Computed values

NiCu3 in Cmmm by PW91 -> DOS within ~0.2 eV of EF 0.507 states/eV per atom, average Fermi velocity 4.888 10⁵ m/s
Hg2AsI in R3m by RPBE (remark: doubtful: it relaxed to a cell whose proportions differ from the given one's by over 8%) -> DOS within ~0.2 eV of EF 0.048 states/eV per atom
cubic perovskite lead zirconium oxide by PBEsol -> ρ 8.144 g/cc, lattice parameter a 4.134 Å [expt.: density 7.9826 g/cm³ (cubic perovskite, 520 K, X-ray density from lattice constant), a = 4.16 Å (cubic perovskite, paraelectric, 523 K)]
TiCrCN in R3m by LAK (remark: not the ground state) -> DOS within ~0.2 eV of EF 0.341 states/eV per atom, average Fermi velocity 4.031 10⁵ m/s, spin polarization near EF 48.22 %, maximum local spin moment 2.531 μ_B
europium dihydride in Fm3̄m by PBE+SOC -> average Fermi velocity 1.150 10⁵ m/s, maximum local spin moment 6.571 μ_B
Sr₂NbTiO₆ in P4/mmm by optB88-vdW -> DOS within ~0.2 eV of EF 0.200 states/eV per atom
CdSnO₂ in P4mm by LDA -> E_form -1.20 eV per atom
praseodymium mononitride in Fm3̄m, +1% (001) biaxial strain, out-of-plane dimension fixed by SevenNet-0 (machine-learned potential) -> frequency of the lowest Γ-point optical mode (negative values denote imaginary frequencies) 151.9 cm^-1
TiV in R-3m by PET-MAD-S 1.6 (machine-learned potential) -> atomic volume 15.5 Å³/atom
W₄PI in P4mm by rev-vdW-DF2 -> atomic volume 18.2 Å³/atom
Ba₂CaSn₃O₉ in P3̄m1 by rigid-ion Morse (force field) -> frequency of the lowest Γ-point optical mode (negative values denote imaginary frequencies) -54.18 cm^-1
PdNi3Ge2Si2 in Pm by PBE -> DOS within ~0.2 eV of EF 0.282 states/eV per atom
ordered Sn₀.₅Ge₀.₅C in Cm, +1% (001) biaxial strain, out-of-plane dimension fixed by TASK -> me* 0.18 mₑ
ordered W₀.₅Mo₀.₅SSe in P6̄m2, -0.5% (0001) biaxial strain by GFN1-xTB (tight binding) -> atomic volume 18.0 Å³/atom
GeSi2O6 in C2, +1% uniaxial strain along [100] by PBE -> atomic volume 13.7 Å³/atom
double perovskite ScPb₂SbO₆, -1% (111) biaxial strain by SevenNet-l3i5 (machine-learned potential) (remark: doubtful: the cells may differ in a second way, such as a distortion that only some of them made, so their differences needn't come from the stated change) -> E_strained − E_unstrained 1.738 meV atom⁻¹, average in-plane stress (tensile positive) -2.530 GPa
KYTi2O6 in Amm2 by SevenNet-l3i5 (machine-learned potential) -> atomic volume 12.2 Å³/atom
A15 Mo₃Al in Pm3̄n, -1.2% (001) biaxial strain by EAM (force field) -> atomic volume 16.2 Å³/atom
cubic perovskite lanthanum aluminum oxide, +2% (001) biaxial strain by PET-MAD-S 1.6 (machine-learned potential) (remark: without LO-TO splitting) -> highest-frequency Γ mode without LO–TO splitting 692 cm^-1
rock-salt cadmium(II) selenide by SevenNet-0 (machine-learned potential) -> atomic volume 23.8 Å³/atom [expt.: CdSe (P63mc): volume 28.05 Å³/atom (diffraction)]
Bi₂SeTe₂, two-dimensional crystal by HSE06 -> calculated minimum direct band gap 1.706 eV
BaSrNBr in R3m, ε_[0001] = -1.2%, uniaxial by PBEsol -> average lateral strain 0.326 %
Ti8N5 in P-4m2, +1.5% biaxial strain in the (100) plane by r²SCAN -> cell parameter along the c axis 8.723 Å, ρ 4.905 g/cc, mean nearest-neighbor separation 2.060 Å, d_min(N–first shell) 2.019 Å, distance from N to its farthest first-shell neighbor 2.246 Å, (100) out-of-plane strain -1.224 %
perovskite rubidium manganese trifluoride by WC -> maximum local spin moment 4.277 μ_B
ordered Ge₂PBr₀.₅Cl₀.₅, two-dimensional crystal, uniaxially strained in-plane by +6%, normal to a shortest lattice vector, remaining dimensions unchanged by LDA (remark: doubtful) -> reciprocal of the direction-averaged inverse hole effective mass 0.410 mₑ
SnPb3C4 in P3m1 by MACE-MPA-0 (machine-learned potential) -> frequency of the lowest Γ-point optical mode (negative values denote imaginary frequencies) 42.58 cm^-1
NbMoS₂Se₂ in P3m1 by PBE+D3(BJ) -> E_form -0.91 eV per atom
wurtzite gallium(III) arsenide by GFN1-xTB (tight binding) (remark: without LO-TO splitting) -> highest-frequency Γ mode without LO–TO splitting 216 cm^-1 [expt.: GaAs (P63mc): highest zone-centre phonon 267 cm⁻¹ (nanostructure, Raman scattering at room temperature)]
TaScS2 in P-6m2 by PBEsol -> E_form -1.12 eV per atom
MnP-type nickel monogermanide, ε_[100] = +0.8%, uniaxial by PW91 -> DOS within ~0.2 eV of EF 0.269 states/eV per atom
ordered Sc₀.₅In₀.₅N in I4₁/amd by PBEsol -> total energy with respect to the Cm-ordered phase 2.093 meV atom⁻¹
PbCdSnTe₃ in Cm by PET-OMat-S (machine-learned potential) (remark: without LO-TO splitting) -> highest-frequency Γ mode without LO–TO splitting 115 cm^-1